Task: estimate the DFT (LDA) result for ordered GeS₀.₂₅Se₀.₇₅ in Pm (biaxially strained by -2% in the (001) plane).
Answer: calculated lowest direct band-gap energy E_dir 0.618 eV

Q: What does PET-OMAD-S (machine-learned potential) give for Li₆SiWTe₈ in P-42m?
A: The wavenumber of the lowest-lying optical phonon at the Brillouin zone centre (negative if imaginary) is -26.56 cm-1.

Q: What does DFT (LDA) give for SrHfO₃ in Cmcm?
A: The calculated lowest direct band-gap energy E_dir is 3.890 eV.
When SrHfO3 (Pnma) is measured, the band gap is 6.1 eV (film, spectroscopic ellipsometry).

Q: What does PET-OMat-S (machine-learned potential) give for gray As in R-3m?
A: The mean atomic volume is 22.6 Å³ per atom.
Experimentally, As (R-3m) has a volume of 21.33 Å³/atom (78 K, diffraction).